Simulation summary

ZrTiFe2Ir2Al2 (P-4m2) was studied in HSE06, where its theoretical bandgap equals 1.64 eV. D03 Fe3Si (moments aligned ferromagnetically) was studied in r²SCAN, where its theoretical bandgap equals 0.00 eV. Experiment gives Fe3Si (Fm-3m) a band gap of 0 eV (metallic, no gap). NiCu6 (C2/m) was studied in HSE06, where its theoretical bandgap equals 0.00 eV. Ag2 Ga2 Mg1 Y2 (P-1, triclinic) (atomic ordering with P-1 symmetry) was studied in r2SCAN+D3(BJ)-ATM, where its theoretical bandgap equals 0.00 eV. Within rMS-RPBEl, Mn1 O8 Pb1 Sb2 (Cmmm, orthorhombic) is found to have a theoretical bandgap of 0.00 eV. 3R-AgGaO2 (under uniaxial strain of +1.6% in the [0001] direction, other dimensions fixed) was studied in DSH, where its theoretical bandgap equals 2.36 eV. Measurements on unstrained AgGaO2 (3-layer polytype, R-3m) find a band gap of 2.5 eV (powder, diffuse reflectance). Within HSE06, Cr1 Os1 Ru4 Ta6 (Immm, orthorhombic) (in the V6CrOsRu4 lattice) is found to have a theoretical bandgap of 0.00 eV. Al1 Ga2 In1 Sb4 (Aem2, orthorhombic) was studied in HSE06, where its theoretical bandgap equals 0.92 eV. Within HSE06+D3, C22 F14 (P2_1/c, monoclinic) (-3% biaxial strain in (010), no Poisson relaxation) is found to have a theoretical bandgap of 1.07 eV. As measured, C22 F14 (P21/c) has a band gap of 2.5 eV (film, 10 nm). Ti6C2O (P42/mnm) was studied in PBEsol, where its theoretical bandgap equals 0.00 eV. Within PBEsol, Y2ScAlO6 (R-3) is found to have a theoretical bandgap of 4.37 eV. Within r2SCAN+rVV10, Ga2 Ge3 S3 Te3 (R3m, rhombohedral) is found to have a theoretical bandgap of 0.00 eV. Within HSE06, Fe3 Nb1 O14 Si2 Sr3 (P321, trigonal) (↑↑↓ spin order) is found to have a theoretical bandgap of 4.06 eV. Au2 Ba1 (P6/mmm, hexagonal) (in the BaGe2 lattice) was studied in HSE06, where its theoretical bandgap equals 0.00 eV. FePTe (P21/c) was studied in HSE06, where its theoretical bandgap equals 1.87 eV. Within mTASK, C2 Sn2 Ti1 Zr3 (P3m1, trigonal) is found to have a theoretical bandgap of 0.00 eV. Co2 Si3 Ti1 Zr2 (Cmc2_1, orthorhombic) (-1% (001) biaxial strain) was studied in WC, where its theoretical bandgap equals 0.00 eV. Si5 Zn1 (Cmmm, orthorhombic) was studied in PBEsol+D3(BJ), where its theoretical bandgap equals 0.00 eV. Hg2Al3 (P-3m1) was studied in PBEsol, where its theoretical bandgap equals 0.00 eV. Within GW (G0W0 from HSE06), Si1 Sn1 (I-4, tetragonal) (+1.6% (001) biaxial strain) is found to have a theoretical bandgap of 0.86 eV. Within HSE06, Au5 Cl2 P1 S4 (Cm, monoclinic) (in the Ag5PS4Cl2 lattice) is found to have a theoretical bandgap of 1.68 eV. FePt3Ni2 (P1) (P1 order) was studied in LDA, where its theoretical bandgap equals 0.00 eV. Bi2 Ge3 O9 (P6_3/m, hexagonal) (-1.2% (11-20) biaxial strain) was studied in LAK, where its theoretical bandgap equals 3.78 eV. Within r²SCAN, Al1 Ca1 Ge1 Pd1 (R3m, rhombohedral) is found to have a theoretical bandgap of 0.00 eV.